Simulation summary

We ran MACE-MPA-0 (machine-learned potential) on TaWMo4CuIr [Pmm2] (+2% biaxial strain in the (010) plane) and found that its strain energy per atom is 17.78 meV per atom and its avg. in-plane stress (+ = tension) is 8.750 GPa. We ran HSE on HfMgNi₄ [F4̄3m] and found that its atomic volume is 13.0 Å³ per atom. When Pd5Ge [Cmme] is calculated with HSE, the computed electronic band gap is 0.00 eV. When CoNiP₂Sr [C2] is calculated with MACE-MPA-0 (machine-learned potential), the E_f is -0.82 eV per atom. When AlCuTi₄ [P4/mmm] ((110) in-plane biaxial strain of -0.75%) is calculated with MACE-MPA-0 (machine-learned potential), the atomic volume is 16.0 Å³ per atom. When Er2SbSe [R-3m] is calculated with GGA-PBEsol, the E_f is -1.58 eV per atom. We ran PET-OMAD-S (machine-learned potential) on Lu4AsTe3 [Cmmm] and found that its lowest q = 0 optical phonon frequency ν_opt (minus sign if imaginary) is 20.08 cm⁻¹. When Bi₂CuFS₃ [P2₁/m] is calculated with r²SCAN (remark: doubtful: so small a gap may close between the k-points), the computed electronic band gap is 0.07 eV. When BaCaTaNbO6 [F-43m] is calculated with r²SCAN, the atomic volume is 13.3 Å³ per atom. We ran HSE on carbon diselenide [P3̄m1] (remark: doubtful: it includes the strain energy of another functional's geometry) and found that its E_f is 1.60 eV per atom. When Hf2Ir2Co2InSn [P-4m2] is calculated with PET-OMat-S (machine-learned potential), the atomic volume is 16.5 Å³ per atom. We ran PET-OMat-S (machine-learned potential) on Ag₇Ni₂ [I4/mmm] (starting from the Immm structure) and found that its energy relative to the I4/mmm phase is -49.74 meV per atom. When Hf₂Se₁₀V₂W [P3̄m1] is calculated with rVV10, the atomic volume is 23.0 Å³ per atom. When NiGe2 [Fm-3m] is calculated with DFT-LDA (remark: without LO-TO splitting), the highest optical phonon frequency at Γ is 206 cm⁻¹. We ran GGA-PBEsol on LaO₄Rb₂Y [P2/m] and found that its strong-absorption edge at α = 10 × 10⁴ cm⁻¹ is 4.171 eV, its R(589 nm) is 12.20 %, its refractive index at 589 nm is 2.074, its extinction coefficient at 589 nm is 0.000, its refractive index at 193 nm is 2.084 and its extinction coefficient at 193 nm is 0.910. When Ba₂LaO₆Rh [C2/m] is calculated with BEEF-vdW (remark: doubtful: it includes the strain energy of another functional's geometry), the E_f is -2.33 eV per atom. We ran HSE on OScSe [P1̄] and found that its atomic volume is 18.9 Å³ per atom. When Br₆GeSr [Fm3̄m] is calculated with SevenNet-0 (machine-learned potential), the bulk modulus B is 15 GPa. When Cu₅Rh₇ [P3m1] is calculated with r²SCAN, the DOS near E_F (about ±0.4 eV) is 1.197 states/eV per atom. We ran PBEsol+DMFT on Al₃CoCu₈Ti₄ [P4/mmm] and found that its largest local d moment surviving at long times in the paramagnet is 0.745 μ_B, its largest instantaneous d-electron local moment is 1.692 μ_B and its quasiparticle mass renormalization is 1.555. When carbon dioxide [Pbcn] (2 GPa) is calculated with HSE06+D3 (remark: without LO-TO splitting), the highest optical phonon frequency at Γ is 2472 cm⁻¹. Experiment gives CO2 (alpha-CO2 (cubic), Pa-3) a highest zone-centre phonon of 2344 cm⁻¹ (film, 65 K, infrared transmission spectroscopy). We ran HSE on wurtzite HgS [P63mc] and found that its computed electronic band gap is 0.45 eV. Experimentally, HgS (α (cinnabar, hexagonal), P3121) has a band gap of 2.0 eV. When Ge₁₁Pb [C222] is calculated with SevenNet-0 (machine-learned potential), the E_f is 0.06 eV per atom. When AgZn [Fd3̄m] is calculated with DFT-LDA, the DOS near E_F (about ±0.2 eV) is 0.279 states/eV per atom. We ran PET-OMat-S (machine-learned potential) on CuIrNiAl [Pmmm] and found that its atomic volume is 12.6 Å³ per atom. We ran evGW@r2SCAN on O₉Si₄Sr [P6̄c2] and found that its computed minimum direct energy gap is 8.107 eV. We ran HSE on yttrium sulfide [Fddd] and found that its strong-absorption edge at α = 10 × 10⁴ cm⁻¹ is 3.561 eV, its R(589 nm) is 17.78 %, its refractive index at 589 nm is 2.458, its extinction coefficient at 589 nm is 0.000, its refractive index at 193 nm is 2.580 and its extinction coefficient at 193 nm is 1.323. As measured, Y2S3 (P21/m) has a refractive index of 2.61 (at 589 nm, only one index listed). When PbRuO3 [P21/m] is calculated with r²SCAN, the atomic volume is 13.3 Å³ per atom. We ran r²SCAN on CsLiSe [Cmcm] and found that its effective mass of electrons is 0.35 m_e. We ran r²SCAN on Se₅TeTl₄ [I4/m] (1.5 GPa) and found that its volumetric change is -3.614 %. When Cu₃Ni₅Sn₄Zr₄ [P4̄3m] (at the lattice parameters of Zr₄Ni₅Ag₃Sn₄) is calculated with HSE, the computed electronic band gap is 0.00 eV. We ran GGA-PBEsol on Ag6GeSO8 [I41/amd] (-1% biaxial strain in the (001) plane) and found that its computed electronic band gap is 0.00 eV.